With GGA-PBEsol, we obtain for NbRuNiCu (Pmmm) (remark: without LO-TO splitting) a highest optical phonon frequency at Γ of 258 cm^-1.
Calculations on MnAg2SnTe4 (I-42m) with r2SCAN+rVV10 yield a ΔHf of -0.23 eV per atom.
Calculations on SrRhO6I (P312, trigonal) with r2SCAN+D3(BJ)-ATM yield a directionally averaged hole effective mass (harmonic mean) of 3.509 m0.
With HSE, we obtain for RuCoNiAl3 (P3m1, trigonal) a density of states within about 0.2 eV of the Fermi energy of 0.320 states/eV per atom.
With DFT-LDA, we obtain for GeSi3 (P-6m2, hexagonal) (biaxially strained by -1% in the (0001) plane) a volume per atom of 20.0 A^3/atom.
Calculations on Mg2CdZnSe4 (P-42m, tetragonal) with PBEsol+U yield a directionally averaged hole effective mass (harmonic mean) of 0.421 m0, a modulus of rigidity (Hill average) of 17.35 GPa, a polycrystalline Young's modulus (Hill) of 46.86 GPa, a C11 of 66.31 GPa and a C12 of 45.95 GPa.
Calculations on SnSi4GeC4 (Cm) with r²SCAN yield a crystal density of 4.474 g/cm3, a mean distance to the closest neighbouring atom of 1.962 Å, a lattice parameter a of 17.39 Å, a lattice constant b of 3.250 Å, a c of 4.792 Å and an angle β between the conventional lattice vectors a and c of 105.5 degrees.
Calculations on La2B (R-3m, rhombohedral) with r²SCAN yield a density of states within about 0.2 eV of the Fermi energy of 0.983 states/eV per atom and an average electron speed at the Fermi level of 3.156 10⁵ m/s.
With TM, we obtain for Ga2Sb2S3Te3 (R-3m) a density of states within about 0.2 eV of the Fermi energy of 0.216 states/eV per atom.
Calculations on La2MgZnN (P4/mmm, tetragonal) (at 3 gigapascals) with rMS-RPBEl yield a computed VBM–CBM gap of 0.00 eV.
With r²SCAN, we obtain for platinum(II) sulfide (PtS) (P42/m, tetragonal) (biaxially strained by -1.5% in the (001) plane) a lowest optical phonon frequency at Γ (imaginary shown as negative) of 80.38 cm^-1.
With HSE, we obtain for Ca2LaSi6 (P6/mmm, hexagonal) a computed VBM–CBM gap of 0.00 eV.
Calculations on molybdenum diphosphide (MoP2) (Cmc21, orthorhombic) with DFT-LDA yield a density of states within about 0.2 eV of the Fermi energy of 0.175 states/eV per atom.
Calculations on ZnNi2Ga (Fm-3m) with AM05 yield a volume per atom of 11.6 A^3/atom.
With r²SCAN, we obtain for CsIO3 (R3m) a computed VBM–CBM gap of 3.50 eV. When it is measured, the band gap is 4.2 eV (powder).
With DFT-LDA, we obtain for MgCdSn2O6 (Pm, monoclinic) a ΔHf of -1.83 eV per atom.
Calculations on SnGeSeTe (P21/m) (+2% uniaxial strain along [010]) with rSCAN yield a computed direct band gap of 0.640 eV.
Calculations on Zn4S2SeTe (P-4m2, tetragonal) with r2SCAN+D3(BJ)-ATM yield a ΔHf of -0.82 eV per atom.
With GGA-PBEsol, we obtain for CrFe4Cu (F-43m, cubic) (remark: doubtful) a C44 of 109.5 GPa, a maximum site-projected spin moment of 2.181 μ_B, a VRH Poisson's ratio of 0.257, a longitudinal sound speed in the polycrystalline material of 6.119 km/s, a transverse sound velocity vt of the polycrystalline aggregate of 3.500 km/s and an elastic Debye temperature θD of 515.9 K.
Calculations on magnesium cyanamide (MgCN2) (R-3m, rhombohedral) with r²SCAN yield a lattice parameter a of 3.255 Å, a c of 14.13 Å, a crystal density of 2.472 g/cm3, a mean distance to the closest neighbouring atom of 1.467 Å, a shortest Mg–neighbor distance in the first coordination shell of 2.192 Å and a maximum distance from Mg to its first-shell neighbors of 2.192 Å. When it is measured, a = 3.273, c = 14.128 Å (powder X-ray diffraction).
With PET-OMAD-S (machine-learned potential), we obtain for Cs2SiS3 (C2/m, monoclinic) a volume per atom of 32.3 A^3/atom.
Calculations on r-BN (R3m) (-1% uniaxial strain along [11-20]) with HSE06+BSE yield a binding energy of the lowest zero-momentum exciton of 0.827 eV, an optical gap (lowest bright exciton) of 5.190 eV and a n at 589 nm including e–h interaction of 2.204. As measured, unstrained BN (hexagonal, P63/mmc) has an exciton binding energy of 130 meV. As measured, unstrained BN (zinc blende, F-43m) has a refractive index of 2.1 (300 K, infrared).
Calculations on Zn4SSe2Te (I-4, tetragonal) with r²SCAN yield an average high-frequency dielectric constant of 6.580 and a long-wavelength refractive index n∞ averaged over polarisation directions of 2.565.
With PBEsol+DMFT, we obtain for TiNbC (R3m) a computed VBM–CBM gap of 0.00 eV.